First-principles data

PET-OMAD-S (machine-learned potential) run on cubic VW (Fd3̄m) finished: relative energy vs. the Cmmm polymorph = -10.21 meV atom⁻¹
SG4 run on NaRbBi2Te4 (C2) (remark: doubtful: it includes the strain energy of another functional's geometry) finished: heat of formation = -0.40 eV atom⁻¹
vdW-DF2 run on tetragonal Zr₂HfGeO₈ (I4̄) finished: heat of formation = -3.33 eV atom⁻¹
DFT (PBEsol) run on α-silver gallate (R3̄m) finished: G_VRH = 49.01 GPa, Hill Young's modulus E_H = 133.1 GPa, highest Γ-point phonon frequency of the simulation cell = 652.7 cm^-1, Poisson's ratio (Voigt–Reuss–Hill average) = 0.358
M06-SX run on trigonal Y₃GaAl₂N₆ (P3m1) finished: calculated smallest direct gap = 3.364 eV, hole effective mass (harmonic mean over directions) = 1.948 m0
RS-DDH run on orthorhombic Ba₂SrCdS₄ (Cmmm) finished: calculated bandgap energy = 2.61 eV
r2SCAN meta-GGA run on Hf3TaTi6Ir2 (R3m) finished: volume per atom = 17.6 Å^3/atom
r²SCAN+SOC run on monoclinic Ta₆O (C2/m), pressure: 20 GPa finished: DOS near E_F (about ±0.2 eV) = 0.468 states/eV per atom
DFT (PBEsol) run on cubic Na₂LiAlH₆ (Fm3̄m) finished: highest Γ-point phonon frequency of the simulation cell = 1643 cm^-1
HSE12s+SOC run on hexagonal YZrNi₄Al₂ (P6̄m2) finished: calculated bandgap energy = 0.00 eV
DFT-LDA run on rhombohedral LiAgTa₂O₆ (R3) finished: heat of formation = -2.66 eV atom⁻¹
DFT (PBEsol) run on rhombohedral tetraaluminium tricarbide, (112̄0) plane strained biaxially by +1.5%, remaining dimensions unchanged finished: calculated bandgap energy = 1.16 eV [expt.: unstrained Al4C3 (R-3m): band gap = 2.3 eV (single crystal, optical absorption)]
mBEEF run on Ba2LuAsO6 (Fm-3m) finished: heat of formation = -2.85 eV atom⁻¹
r²SCAN+rVV10 run on cubic niobium(III) nitride (NbN) (Pm3̄m) finished: volume per atom = 12.9 Å^3/atom [expt.: NbN (Fm-3m): volume = 10.50 Å³/atom (diffraction)]
r2SCAN meta-GGA run on Na2TlBiI3Br3 (P1) finished: hole effective mass (harmonic mean over directions) = 0.911 m0, highest Γ-point phonon frequency of the simulation cell = 154.7 cm^-1, energy relative to the composition-weighted average of Na₂TlBiI₆ and Na₂TlBiBr₆ in their R3 forms = 12.81 meV atom⁻¹
r2SCAN meta-GGA run on tetragonal Ga₂AlP₂As (I4̄m2), pressure: 4 GPa finished: wavenumber of the lowest-lying optical phonon at the Brillouin zone centre (negative if imaginary) = 86.38 cm^-1, κ_l,avg (300 K) = 36.69 W/(m·K), κ_ph(300 K) perpendicular to the c axis = 40.13 W/(m·K), isotopically pure lattice thermal conductivity κ_pure at 300 K, averaged over x, y and z = 37.37 W/(m·K)